| Crystal | Space group | Case | measured | Functional | Average volume per atom [Å³/atom] |
|---|---|---|---|---|---|
| monoclinic Bi₃S₃SbTe₃ | #6 | -1.6% uniaxial strain along [010] | - | SevenNet-0+D3(BJ) (machine-learned potential) | 28.9 |
| monoclinic AlAs₅B₂Ga₂ | #8 | - | - | DFT (r2SCAN) | 18.9 |
| cubic Be₄OSe₃ | #215 | +1% uniaxial strain along [110] | - | DFT (r2SCAN) | 14.2 |
| TaMnIrAl | F-43m | +1.5% uniaxial strain along [111] | - | hybrid DFT (HSE06) | 14.1 |
| WNi2Cu | P4/mmm | - | - | DFT (LDA) | 11.6 |
| Sr5BaO6 | C2/m | - | - | PET-MAD-S 1.6 (machine-learned potential) | 17.9 |
| CaPtO3 | Cmcm | - | volume = 11.40 Å³/atom (diffraction) | DFT-PBEsol | 11.3 |
| tetragonal Al₃CoPt₂ | #123 | +1.5% uniaxial strain along [110] | - | DFT-PBEsol | 13.3 |
| ZnCdSSe | Cm | +1% biaxial strain in the (001) plane | - | PET-MAD-S 1.6 (machine-learned potential) | 24.2 |
| tetragonal GaO₄V | #82 | at 4 GPa | - | GAM | 15.0 |
| rhombohedral ordered ZnS₀.₅Se₀.₅ | #160 | +1% biaxial strain in the (0001) plane | - | Stillinger-Weber (force field) | 21.7 |
| Pd9AlIn2 | Immm | +0.8% biaxial strain in the (001) plane | - | hybrid DFT (HSE06) | 15.6 |